crystal  symmetry  case  theory  result  measured
rhombohedral Ga<sub>4</sub>NiCo<sub>2</sub>Y  R-3m  -  DFT-r2SCAN  cell length a 4.018 Å; unit cell dimension c 25.50 Å; density ρ 7.607 g/cc; average nearest-neighbor distance 2.489 Å  -
tetragonal Mo<sub>2</sub>PrSi<sub>2</sub>C  P4/mmm  under biaxial strain of -0.75% in the (001) plane  DFT-r2SCAN  cell length a 4.192 Å; unit cell dimension c 5.470 Å; density ρ 6.926 g/cc; average nearest-neighbor distance 2.310 Å; smallest first-neighbour distance of molybdenum 2.096 Å; longest Mo–X distance (X = first-shell neighbor) 2.096 Å  unstrained Mo2PrSi2C (P4/mmm): a = 4.214, c = 5.409 Å (295 K, diffraction)
cubic Co<sub>4</sub>Fe<sub>8</sub>SiGe<sub>3</sub>  P-43m  -  DFT-r2SCAN  cell length a 5.664 Å; density ρ 8.483 g/cc; average nearest-neighbor distance 2.438 Å  -
CoNi6Ga  P4/mmm  -  DFT-r2SCAN  cell length a 3.507 Å; unit cell dimension c 7.062 Å; density ρ 9.192 g/cc; average nearest-neighbor distance 2.467 Å  -
rhombohedral Al<sub>3</sub>Ga<sub>4</sub>As<sub>7</sub>  R3  under 6 GPa  DFT-HSE06  cell length a 10.38 Å; unit cell dimension c 9.609 Å; density ρ 4.914 g/cc; average nearest-neighbor distance 2.401 Å; smallest first-neighbour distance of aluminum 2.400 Å; longest Al–X distance (X = first-shell neighbor) 2.401 Å  -
MgPd4Zn2Ga  Cmmm  at 16 GPa  DFT-r2SCAN  cell length a 5.640 Å; lattice parameter b 16.98 Å; unit cell dimension c 6.636 Å; density ρ 10.20 g/cc; average nearest-neighbor distance 2.578 Å; smallest first-neighbour distance of zinc 2.584 Å  -
alpha-Ga<sub>4</sub>GeO<sub>8</sub>  C2/m  +3% uniaxial strain parallel to [010]  DFT-r2SCAN  cell length a 12.05 Å; lattice parameter b 3.102 Å; unit cell dimension c 9.351 Å; density ρ 5.554 g/cc; average nearest-neighbor distance 1.861 Å; smallest first-neighbour distance of oxygen 1.829 Å  Ga4GeO8 (C2/m): a = 12.169, b = 3.005, c = 9.414 Å (diffraction, on the paper's own axes)
orthorhombic CaF<sub>2</sub>  Pnma  -  DFT-r2SCAN  cell length a 5.937 Å; lattice parameter b 3.564 Å; unit cell dimension c 6.996 Å; density ρ 3.503 g/cc; average nearest-neighbor distance 2.318 Å  a = 6.018, b = 3.614, c = 7.023 Å (single crystal, single-crystal X-ray diffraction, on the paper's own axes); CaF2 (Fm-3m): density = 3.179 g/cm³ (single crystal, 298 K)
rhombohedral Cu<sub>3</sub>Se<sub>2</sub>  R32  under biaxial strain of +1.2% in the (0001) plane  DFT-r2SCAN  cell length a 6.337 Å; unit cell dimension c 7.309 Å; density ρ 6.832 g/cc; average nearest-neighbor distance 2.478 Å; smallest first-neighbour distance of selenium 2.478 Å; longest Se–X distance (X = first-shell neighbor) 2.501 Å  unstrained Cu3Se2 (umangite, P-421m): density = 6.604 g/cm³ (X-ray density)
orthorhombic NiPd<sub>3</sub>Ti<sub>2</sub>Ge<sub>3</sub>  Amm2  under biaxial strain of +1.5% in the (001) plane  DFT-r2SCAN  cell length a 3.762 Å; lattice parameter b 11.46 Å; unit cell dimension c 6.421 Å; density ρ 8.297 g/cc; average nearest-neighbor distance 2.524 Å; smallest first-neighbour distance of germanium 2.443 Å  -
monoclinic AlAu<sub>3</sub>Pd<sub>3</sub>Ni  C2/c  -  DFT-r2SCAN  cell length a 5.738 Å; lattice parameter b 14.84 Å; unit cell dimension c 5.711 Å; density ρ 13.61 g/cc; average nearest-neighbor distance 2.681 Å; β (conventional cell) 91.61 deg  -
Ba2WCuO6  I4/mmm  -1% biaxial strain in the (001) plane  DFT-r2SCAN  cell length a 5.500 Å; unit cell dimension c 8.873 Å; density ρ 7.646 g/cc; average nearest-neighbor distance 2.098 Å; smallest first-neighbour distance of copper 1.962 Å; longest Cu–X distance (X = first-shell neighbor) 1.962 Å  -
SrMnBi2  I-4m2  at 3 GPa  DFT-PBEsol  cell length a 4.443 Å; unit cell dimension c 21.43 Å; density ρ 8.797 g/cc; average nearest-neighbor distance 2.996 Å; smallest first-neighbour distance of manganese 2.749 Å; longest Mn–X distance (X = first-shell neighbor) 2.749 Å  -
LaInHgS3  Cmcm  +0.5% uniaxial strain along [100]  DFT-r2SCAN  cell length a 4.300 Å; lattice parameter b 14.75 Å; unit cell dimension c 10.76 Å; density ρ 5.359 g/cc; average nearest-neighbor distance 2.593 Å; smallest first-neighbour distance of indium 2.776 Å  -
tetragonal Cu<sub>4</sub>Ni<sub>3</sub>Rh  I4/mmm  under 10 GPa  DFT-r2SCAN  cell length a 3.507 Å; unit cell dimension c 14.20 Å; density ρ 10.14 g/cc; average nearest-neighbor distance 2.455 Å; smallest first-neighbour distance of copper 2.446 Å; longest Cu–X distance (X = first-shell neighbor) 2.542 Å  -
C3H6N8  P-1  at 1 GPa  r²SCAN+D3(BJ)  cell length a 6.068 Å; lattice parameter b 6.888 Å; unit cell dimension c 7.820 Å; density ρ 1.884 g/cc; average nearest-neighbor distance 1.165 Å; smallest first-neighbour distance of carbon 1.305 Å  -
FeCe2Ge4  Amm2  under uniaxial strain of +2% in the [100] direction  DFT-PBEsol  cell length a 4.201 Å; lattice parameter b 4.166 Å; unit cell dimension c 15.72 Å; density ρ 7.562 g/cc; average nearest-neighbor distance 2.575 Å; smallest first-neighbour distance of iron 2.299 Å  -
TiMoCN  R3m  at 9 GPa  DFT-r2SCAN  cell length a 3.007 Å; unit cell dimension c 14.96 Å; density ρ 7.223 g/cc; average nearest-neighbor distance 2.105 Å; smallest first-neighbour distance of carbon 2.089 Å; longest C–X distance (X = first-shell neighbor) 2.111 Å  -
orthorhombic NaH<sub>6</sub>PO<sub>6</sub>  P2<sub>1</sub>2<sub>1</sub>2<sub>1</sub>  under 7.5 GPa  DFT-r2SCAN  cell length a 5.734 Å; lattice parameter b 6.805 Å; density ρ 2.375 g/cc; average nearest-neighbor distance 1.181 Å; smallest first-neighbour distance of sodium 2.199 Å; longest Na–X distance (X = first-shell neighbor) 2.286 Å  NaH6PO6 (P212121) at ambient pressure: density = 1.91 g/cm³ (given as specific gravity); NaH6PO6 (P212121): a = 6.606, b = 7.275, c = 11.384 Å (diffraction, on the paper's own axes)
Ba2MgAgAl4  C2/m  -0.8% uniaxial strain along [010]  DFT-r2SCAN  cell length a 12.84 Å; lattice parameter b 4.501 Å; unit cell dimension c 8.092 Å; density ρ 3.760 g/cc; average nearest-neighbor distance 2.904 Å; average transverse strain 0.203 %  -
tetragonal PtTi<sub>2</sub>SiGe  I4/m  -  DFT-r2SCAN  cell length a 8.906 Å; unit cell dimension c 7.663 Å; density ρ 8.557 g/cc; average nearest-neighbor distance 2.470 Å  -
monoclinic ordered Mg<sub>0.25</sub>Zn<sub>0.75</sub>O  Pm  -0.75% uniaxial strain parallel to [001]  DFT-PBEsol  cell length a 5.204 Å; lattice parameter b 3.267 Å; unit cell dimension c 5.567 Å; density ρ 4.990 g/cc; average nearest-neighbor distance 1.969 Å; smallest first-neighbour distance of oxygen 1.959 Å  -
tetragonal TaZrScO<sub>6</sub>  P4<sub>2</sub>nm  under 10 GPa  DFT-r2SCAN  cell length a 4.726 Å; unit cell dimension c 9.451 Å; density ρ 6.501 g/cc; average nearest-neighbor distance 1.994 Å; smallest first-neighbour distance of zirconium 2.057 Å; longest Zr–X distance (X = first-shell neighbor) 2.092 Å  -
monoclinic ZnCd<sub>2</sub>PbSe<sub>4</sub>  Pm  ordered Pm structure with 62% unlike-atom pairs  DFT-HSE06  cell length a 7.439 Å; lattice parameter b 4.264 Å; unit cell dimension c 7.361 Å; density ρ 5.822 g/cc; average nearest-neighbor distance 2.595 Å  -
hexagonal CrN<sub>2</sub>  P6<sub>3</sub>/mmc  -  DFT-r2SCAN  cell length a 2.724 Å; unit cell dimension c 7.343 Å; density ρ 5.631 g/cc; average nearest-neighbor distance 1.542 Å  a = 2.747, c = 7.367 Å (synchrotron X-ray diffraction at 0.1 MPa)
tetragonal Ga<sub>2</sub>Hg<sub>2</sub>Sr  P4/nmm  -  DFT-r2SCAN  cell length a 4.562 Å; unit cell dimension c 11.44 Å; density ρ 8.765 g/cc; average nearest-neighbor distance 2.850 Å; smallest first-neighbour distance of gallium 2.633 Å; longest Ga–X distance (X = first-shell neighbor) 2.762 Å  -
cubic Al<sub>2</sub>Sc<sub>6</sub>O  Fm-3m  -  DFT-PBEsol  cell length a 8.753 Å; density ρ 3.364 g/cc; average nearest-neighbor distance 2.375 Å  -
LaAg2Si2  I4/mmm  -  DFT-r2SCAN  cell length a 4.310 Å; unit cell dimension c 10.63 Å; density ρ 6.906 g/cc; average nearest-neighbor distance 2.637 Å  a = 4.295, c = 10.64 Å (diffraction)
orthorhombic ZnTa<sub>2</sub>  Fmmm  +1% uniaxial strain parallel to [010]  DFT-r2SCAN  cell length a 3.537 Å; lattice parameter b 4.358 Å; unit cell dimension c 13.16 Å; density ρ 13.99 g/cc; average nearest-neighbor distance 2.786 Å; smallest first-neighbour distance of tantalum 2.786 Å  -
rhombohedral ZnRh<sub>3</sub>La<sub>2</sub>  R-3m  -  DFT-r2SCAN  cell length a 5.735 Å; unit cell dimension c 11.95 Å; density ρ 9.540 g/cc; average nearest-neighbor distance 2.691 Å  -
trigonal Al<sub>2</sub>YInN<sub>4</sub>  P3m1  under biaxial strain of +3% in the (0001) plane  DFT-PBEsol  cell length a 3.472 Å; unit cell dimension c 10.61 Å; density ρ 4.703 g/cc; average nearest-neighbor distance 1.993 Å; smallest first-neighbour distance of yttrium 2.145 Å; longest Y–X distance (X = first-shell neighbor) 2.302 Å  -
trigonal ordered MgS<sub>0.125</sub>Se<sub>0.875</sub>  P3m1  under biaxial strain of -1.5% in the (0001) plane  DFT-HSE06  cell length a 4.133 Å; unit cell dimension c 27.41 Å; density ρ 3.192 g/cc; average nearest-neighbor distance 2.530 Å; smallest first-neighbour distance of magnesium 2.443 Å; longest Mg–X distance (X = first-shell neighbor) 2.574 Å  -